| compound | space group | case | method | remark | result | experimental value |
|---|---|---|---|---|---|---|
| ScSbNi2O6 | R3, no. 146 | Ge dopant on a Ni site (site 2 of 2), site fraction 1/8 | r²SCAN | - | computed max. energy gap near E_F 1.518 eV; computed highest occupied to lowest unoccupied eigenvalue gap 1.518 eV | - |
| Ca3MgO4 | P4/mmm, no. 123 | - | HSE | - | computed max. energy gap near E_F 5.482 eV; computed highest occupied to lowest unoccupied eigenvalue gap 5.482 eV | - |
| chalcopyrite copper indium disulfide | I-42d, no. 122 | Mo dopant on a Cu site, with 12.5% molybdenum | HSE | - | computed max. energy gap near E_F 0.228 eV; computed highest occupied to lowest unoccupied eigenvalue gap 0.000 eV | undoped CuInS2 (chalcopyrite, I-42d): band gap = 1.53 eV (300 K) |
| Sr3Al2MoO9 | P-3m1, no. 164 | - | DFT-LDA | - | computed max. energy gap near E_F 1.332 eV; computed highest occupied to lowest unoccupied eigenvalue gap 1.332 eV | - |
| MoGe5N8 | Pmna, no. 53 | dopants far apart | HSE | doubtful | computed max. energy gap near E_F 0.726 eV | - |
| Cu2MnSiS4 | I-42m, no. 121 | neutral Mn vacancy, supercell of 32 atoms | HSE | - | computed max. energy gap near E_F 1.945 eV; computed highest occupied to lowest unoccupied eigenvalue gap 0.000 eV; total magnetization of the cell 13 μ_B; largest atomic spin magnetic moment 4.460 μ_B | - |
| perovskite YVO3 | Pnma, no. 62 | - | HSE | - | computed max. energy gap near E_F 2.371 eV; computed highest occupied to lowest unoccupied eigenvalue gap 2.371 eV; largest atomic spin magnetic moment 1.850 μ_B | band gap = 1.5 eV (orthorhombic perovskite, G-type spin and C-type orbital order, single crystal, 10 K, reflectivity with Kramers-Kronig analysis), ordered moment = 1.72 μB (low-temperature perovskite phase (below 75 K), single crystal, for V, neutron diffraction magnetic refinement) |
| YVO4 | I41/amd | Ta substituting for V, 25% Ta | HSE12s | - | computed max. energy gap near E_F 5.089 eV; computed highest occupied to lowest unoccupied eigenvalue gap 5.089 eV | undoped YVO4 (I41/amd): band gap = 3.5 eV |
| GaAlS3 | Pnma | - | HSE | - | computed max. energy gap near E_F 3.813 eV; computed highest occupied to lowest unoccupied eigenvalue gap 3.813 eV | - |
| Cs3LaI6 | P42/m, no. 84 | Sr dopant on a La site, site fraction 1/4 | HSE | - | computed max. energy gap near E_F 4.102 eV; computed highest occupied to lowest unoccupied eigenvalue gap 0.064 eV; total magnetization of the cell 1 μ_B; largest atomic spin magnetic moment 0.220 μ_B | - |
| CuPbAsO4 | P-1, no. 2 | neutral O interstitial, supercell of 28 atoms | optB88-vdW | - | computed max. energy gap near E_F 1.354 eV; computed highest occupied to lowest unoccupied eigenvalue gap 0.224 eV | - |
| Gd2Si2O7 (gadolinium disilicate) | P21/c, no. 14 | neutral O vacancy (site 4 of 4), supercell of 44 atoms | DSH | - | computed max. energy gap near E_F 5.322 eV; computed highest occupied to lowest unoccupied eigenvalue gap 5.322 eV; total magnetization of the cell 56 μ_B; largest atomic spin magnetic moment 6.979 μ_B | - |
| RhBiS | P213, no. 198 | Te dopant on a Bi site, site fraction 1/8 | HSE | - | computed max. energy gap near E_F 0.856 eV; computed highest occupied to lowest unoccupied eigenvalue gap 0.000 eV | - |
| β-TaNO | P21/c, no. 14 | - | evGW@r2SCAN | - | computed max. energy gap near E_F 2.924 eV; computed highest occupied to lowest unoccupied eigenvalue gap 2.924 eV | band gap = 2.25 eV (powder, optical) |
| CaOF | C2/m, no. 12 | P dopant on an O site, site fraction 1/8 | HSE | - | computed max. energy gap near E_F 2.015 eV; computed highest occupied to lowest unoccupied eigenvalue gap 1.551 eV; total magnetization of the cell 1 μ_B; largest atomic spin magnetic moment 0.150 μ_B | - |
| cation-ordered rocksalt trilithium niobate | - | P dopant on an O site (next to 3 Li and 3 Nb), site fraction 1/16 | GW (G0W0 from r2SCAN) | - | computed max. energy gap near E_F 2.101 eV; computed highest occupied to lowest unoccupied eigenvalue gap 1.864 eV | - |
| baddeleyite-type titanium(IV) oxide | P21/c, no. 14 | Sn dopant on a Ti site, site fraction 1/8 | HSE | - | computed max. energy gap near E_F 4.045 eV; computed highest occupied to lowest unoccupied eigenvalue gap 4.045 eV | undoped TiO2 (anatase, I41/amd): band gap = 3.23 eV |
| cubic perovskite rubidium magnesium trichloride | - | - | r²SCAN | - | computed max. energy gap near E_F 5.165 eV; computed highest occupied to lowest unoccupied eigenvalue gap 5.165 eV | - |
| zinc-blende InP | F-43m | Ru substituting for In, 1 in 16 | HSE | - | computed max. energy gap near E_F 1.099 eV; computed highest occupied to lowest unoccupied eigenvalue gap 0.000 eV | undoped InP (F-43m): band gap = 1.35 eV (300 K) |
| Li8N2Te | I41md, no. 109 | - | DD-r2SCANH | - | computed max. energy gap near E_F 4.038 eV; computed highest occupied to lowest unoccupied eigenvalue gap 4.038 eV | - |
| 2H-YCuO2 | P63/mmc, no. 194 | vanadium dopant on a Cu site, site fraction 1/8 | HSE | doubtful | computed max. energy gap near E_F 1.288 eV | undoped YCuO2 (phase not stated): optical gap = 3.5 eV |
| KSrNb2O6F | Immm | - | r²SCAN | - | computed max. energy gap near E_F 2.406 eV; computed highest occupied to lowest unoccupied eigenvalue gap 2.406 eV | - |
| GaS | C2/m | neutral S vacancy (site 3 of 3), 36-atom cell | rVV10 | - | computed max. energy gap near E_F 1.037 eV; computed highest occupied to lowest unoccupied eigenvalue gap 1.037 eV | undoped GaS (P63/mmc): band gap = 2.4 eV (approximate) |
| 2H-gallium monoarsenide | - | - | RS-DDH | - | computed max. energy gap near E_F 1.153 eV; computed highest occupied to lowest unoccupied eigenvalue gap 1.153 eV | GaAs (F-43m): band gap = 1.4 eV (300 K) |